Computed values

When V4TaN5 (space group P-6m2, #187) is calculated with DFT (PBE) (remark: doubtful: it includes the strain energy of another functional's geometry), the ΔEf is -1.33 eV/atom.
When Sn6P3I2Cl (space group C2/m, #12) (pressure: 0.5 GPa) is calculated with DFT (PBE), the lattice parameter along the a axis is 7.248 Å, the lattice parameter b is 12.58 Å, the length of lattice vector c is 7.911 Å, the density ρ is 5.293 g/cm^3, the mean nearest-neighbor separation is 2.950 Å and the mean bond length between the P site and its 6 nearest neighbours is 2.837 Å.
We ran DFT (PBE) on AgW4Ta3 (space group Pm, #6) (pressure: 10 GPa) and found that its lattice parameter along the a axis is 2.727 Å, its lattice parameter b is 4.587 Å, its length of lattice vector c is 10.49 Å, its density ρ is 17.61 g/cm^3, its mean nearest-neighbor separation is 2.717 Å and its shortest Ta–neighbor distance in the first coordination shell is 2.727 Å.
We ran DFT (PBE) on ordered Hf1.5Zr0.5N (space group Immm, #71) and found that its volume is 15.7 Å3/atom.
When Ga4AlN5 (space group C2/m) is calculated with MACE-MPA-0 (machine-learned potential), the lowest zone-centre optic mode frequency (negative when imaginary) is 114.6 cm-1.
When ordered CdS0.75Se0.25 (space group P3m1, #156) (pressure: 8 GPa) is calculated with HSE06@PBE, the calculated Eg (direct) is 1.841 eV.
When CuPtCo (space group P3m1, #156) (in the unit cell of CoAgCu) is calculated with DFT (PBEsol), the net magnetic moment μ is 0.00 Bohr magnetons per atom.
We ran DFT (PBE) on zinc-blende GaSb (space group F-43m) (-4.5% biaxial strain in the (111) plane, other dimensions held) and found that its strain energy per atom is 49.83 meV per atom and its mean in-plane stress σ∥ (positive = tensile) is -6.451 GPa.
When GaAl2Sb2As (space group Imm2) is calculated with DFT (PBE), the Voigt–Reuss–Hill shear modulus is 31.57 GPa, the E_VRH is 78.79 GPa, the Poisson's ratio from the Hill-averaged bulk and shear moduli is 0.248, the HV (empirical estimate) is 4.767 GPa and the aggregate compressional wave velocity VP is 4.637 km s⁻¹.
When Al2CuAg (space group R3m, #160) is calculated with PET-MAD-S 1.6 (machine-learned potential), the volume is 15.1 Å3/atom.
When GeSi5 (space group Imm2) is calculated with Tersoff (force field), the volume is 20.4 Å3/atom.
We ran hybrid DFT (HSE06) on NiPdCs4Sb4 (space group C2/m, #12) and found that its calculated Eg (direct) is 1.415 eV.
We ran hybrid DFT (HSE06) on MoCu2Na2O6 (space group C2, #5) and found that its net magnetic moment μ is 0.00 Bohr magnetons per atom.
When CuNi2Mo (space group P-6m2, #187) is calculated with DFT (PBE), the volume is 12.6 Å3/atom.
When h-BN (space group P63/mmc) is calculated with PW91 (remark: doubtful: it includes the strain energy of another functional's geometry), the ΔEf is -1.28 eV/atom. Experimentally, BN (P63/mmc) has a formation enthalpy of -254.4 kJ/mol (hexagonal, 298 K).
We ran PET-MAD-S 1.6 (machine-learned potential) on SnZnCu2Se4 (space group I-42m, #121) and found that its volume is 23.2 Å3/atom. In experiments on SnZnCu2Se4 (I-42m), the volume is 22.93 Å³/atom (diffraction).